Simulation summary

When padmaite (PdBiSe) is calculated with r2SCAN, the unit-cell edge length a is 6.498 Å. As measured, PdBiSe (P213) has a = 6.432 Å. When Co substituting for Fe (Co_Fe) in iron disilicide (P4/mmm) (25% Co) is calculated with PBEsol, the unit-cell edge length a is 2.679 Å, the c lattice constant is 5.110 Å, the average distance from the dopant site to its 8 nearest neighbors is 2.353 Å and the relative variation of the volume per atom is 0.235 %. When Mn substituting for Ta (Mn_Ta) in Ba2LaTaO6 (R-3) (1 in 4) is calculated with r2SCAN, the unit-cell edge length a is 6.104 Å, the c lattice constant is 14.82 Å, the average distance from the dopant site to its 6 nearest neighbors is 1.924 Å and the relative variation of the volume per atom is -1.588 %. When Sc substituting for Y (Sc_Y) in YRhZn4 (F-43m) (1 in 4) is calculated with r2SCAN, the unit-cell edge length a is 7.139 Å, the average distance from the dopant site to its 16 nearest neighbors is 2.953 Å and the relative variation of the volume per atom is -1.731 %. We ran r2SCAN on Sr5Pd2In (Fmmm) and found that its unit-cell edge length a is 11.84 Å, its b-axis lattice constant is 11.84 Å and its c lattice constant is 15.43 Å. When La4N2SSe2 (C2/m) is calculated with r2SCAN, the unit-cell edge length a is 15.56 Å, the b-axis lattice constant is 4.078 Å, the c lattice constant is 7.429 Å, the volumetric mass density is 5.800 g cm⁻³, the average distance from each atom to its closest neighbor is 2.553 Å and the conventional unit cell angle β is 110.0 degrees. When Au substituting for Ir (Au_Ir) in A15 V3Ir (Pm-3n) (1 in 8) is calculated with r2SCAN, the unit-cell edge length a is 4.767 Å, the average distance from the dopant site to its 12 nearest neighbors is 2.706 Å and the relative variation of the volume per atom is 0.668 %. We ran HSE06 on Cs2PbSn2Te4 (C2/m) and found that its unit-cell edge length a is 19.00 Å, its b-axis lattice constant is 4.492 Å, its c lattice constant is 9.695 Å, its volumetric mass density is 5.508 g cm⁻³, its average distance from each atom to its closest neighbor is 3.132 Å and its conventional unit cell angle β is 117.2 degrees. We ran PBEsol on Heusler Rh2NiSn and found that its unit-cell edge length a is 6.107 Å, its volumetric mass density is 11.17 g cm⁻³, its average distance from each atom to its closest neighbor is 2.645 Å and its minimum distance between any two atoms is 2.645 Å. Measurements on it find a = 6.136 Å (L2_1 Heusler, 293 K). When Sr substituting for U (Sr_U) in U2PtC2 (I4/mmm) (1 in 10) is calculated with PBEsol, the unit-cell edge length a is 3.495 Å, the c lattice constant is 12.45 Å, the average distance from the dopant site to its 5 nearest neighbors is 2.665 Å and the relative variation of the volume per atom is 1.431 %. We ran HSE06 on K2Li2SeTe (P4mm) and found that its unit-cell edge length a is 4.661 Å and its c lattice constant is 7.507 Å. When Na2CdSnS4 (I-4) is calculated with PBEsol, the unit-cell edge length a is 6.443 Å, the c lattice constant is 10.14 Å, the volumetric mass density is 3.197 g cm⁻³, the average distance from each atom to its closest neighbor is 2.509 Å and the minimum distance between any two atoms is 2.403 Å. We ran r2SCAN on Zr3Ni4Ge2Si2 (C2/m) and found that its unit-cell edge length a is 7.509 Å, its b-axis lattice constant is 12.83 Å and its c lattice constant is 3.872 Å. We ran r2SCAN on Sn2Ge3SiN8 (Imm2) and found that its unit-cell edge length a is 5.952 Å, its b-axis lattice constant is 5.989 Å and its c lattice constant is 8.419 Å. When Ti2Rh2CoCuAl2 (P-4m2) is calculated with PBEsol, the unit-cell edge length a is 4.222 Å and the c lattice constant is 5.987 Å. When Ga substituting for Ge in ThGe (Fm-3m) (1 in 16) is calculated with r2SCAN, the unit-cell edge length a is 6.090 Å, the average distance from the dopant site to its 6 nearest neighbors is 3.069 Å and the relative variation of the volume per atom is -0.004 %. We ran r2SCAN on Ge substituting for In (Ge_In) in Ba5Pt2In (Fmmm) (1 in 4) and found that its unit-cell edge length a is 12.12 Å, its b-axis lattice constant is 12.14 Å, its c lattice constant is 16.09 Å, its average distance from the dopant site to its 10 nearest neighbors is 3.695 Å and its relative variation of the volume per atom is -1.570 %. We ran r2SCAN on Ta3Nb3As2P4 (Imm2) and found that its unit-cell edge length a is 3.368 Å, its b-axis lattice constant is 3.369 Å and its c lattice constant is 34.66 Å. We ran r2SCAN on Rh3Cu4 (I4/mmm) and found that its unit-cell edge length a is 2.683 Å, its c lattice constant is 24.40 Å, its volumetric mass density is 10.65 g cm⁻³, its average distance from each atom to its closest neighbor is 2.541 Å and its minimum distance between any two atoms is 2.486 Å. We ran PBEsol on Sn substituting for Al (Sn_Al) (4-fold site) in La2ScPt4Al3 (C222) (1 in 9) and found that its unit-cell edge length a is 6.087 Å, its b-axis lattice constant is 6.128 Å, its c lattice constant is 10.71 Å, its average distance from the dopant site to its 4 nearest neighbors is 2.777 Å and its relative variation of the volume per atom is 1.049 %. We ran r2SCAN on Al substituting for Ga (site 2 of 2) in InGa3As2Sb2 (C2) (1 in 12) and found that its unit-cell edge length a is 13.34 Å, its b-axis lattice constant is 6.019 Å, its c lattice constant is 6.023 Å, its average distance from the dopant site to its 4 nearest neighbors is 2.576 Å and its relative variation of the volume per atom is 0.060 %. We ran PBEsol on Co substituting for Rh (Co_Rh) (site 1 of 3) in Sr2Rh4CuSb3 (C222) (1 in 12) and found that its unit-cell edge length a is 6.115 Å, its b-axis lattice constant is 6.122 Å, its c lattice constant is 10.84 Å, its average distance from the dopant site to its 4 nearest neighbors is 2.529 Å and its relative variation of the volume per atom is -0.526 %. We ran r2SCAN on Cd substituting for Ge (Cd_Ge) in A15 Cr3Ge (1 in 8) and found that its unit-cell edge length a is 4.569 Å, its average distance from the dopant site to its 12 nearest neighbors is 2.621 Å and its relative variation of the volume per atom is 1.530 %. When O substituting for S (O_S) (site 3 of 4) in In4SiS4 (Cc) (1 in 16) is calculated with PBEsol, the unit-cell edge length a is 13.61 Å, the b-axis lattice constant is 10.90 Å, the c lattice constant is 6.508 Å, the average distance from the dopant site to its nearest neighbor is 1.645 Å and the relative variation of the volume per atom is -1.415 %. We ran r2SCAN on LaZrNbN3 (P21/m) and found that its unit-cell edge length a is 5.786 Å, its b-axis lattice constant is 3.331 Å, its c lattice constant is 8.584 Å, its volumetric mass density is 7.529 g cm⁻³, its average distance from each atom to its closest neighbor is 2.254 Å and its conventional unit cell angle β is 103.3 degrees. We ran r2SCAN on Ni substituting for Ir (Ni_Ir) in TiIrCoAl (P4mm) (1 in 8) and found that its unit-cell edge length a is 3.004 Å, its c lattice constant is 5.811 Å, its average distance from the dopant site to its 14 nearest neighbors is 2.749 Å and its relative variation of the volume per atom is -0.692 %. When a substitutional Au atom (Au_Ge) in hexagonal-diamond germanium (1 in 48) is calculated with r2SCAN, the unit-cell edge length a is 3.986 Å, the c lattice constant is 6.645 Å, the average distance from the dopant site to its 4 nearest neighbors is 2.463 Å and the relative variation of the volume per atom is 0.319 %. We ran r2SCAN+rVV10 on Co substituting for Ge (Co_Ge) in α-germanium monoselenide (Pnma) (1 in 16) and found that its unit-cell edge length a is 11.01 Å, its b-axis lattice constant is 3.798 Å, its c lattice constant is 4.543 Å, its average distance from the dopant site to its 3 nearest neighbors is 2.359 Å and its relative variation of the volume per atom is -0.203 %. When As substituting for P in LaH6P3O12 (P3) (1 in 9) is calculated with HSE06, the unit-cell edge length a is 6.803 Å, the c lattice constant is 6.186 Å, the average distance from the dopant site to its 4 nearest neighbors is 1.685 Å and the relative variation of the volume per atom is 0.906 %. We ran r2SCAN+rVV10 on Se substituting for In (Se_In) in Bi2Te3-type diindium tritelluride (1 in 14) and found that its unit-cell edge length a is 4.239 Å, its c lattice constant is 29.83 Å, its average distance from the dopant site to its 6 nearest neighbors is 3.039 Å and its relative variation of the volume per atom is 0.412 %. When Zr substituting for Ta (Zr_Ta) in Ta2WMoP4 (P-6m2) (1 in 8) is calculated with r2SCAN, the unit-cell edge length a is 3.282 Å, the c lattice constant is 13.06 Å, the average distance from the dopant site to its 6 nearest neighbors is 2.582 Å and the relative variation of the volume per atom is 0.991 %. When NbCl3I (C2/m) is calculated with rVV10, the unit-cell edge length a is 12.63 Å, the b-axis lattice constant is 7.162 Å and the c lattice constant is 8.127 Å.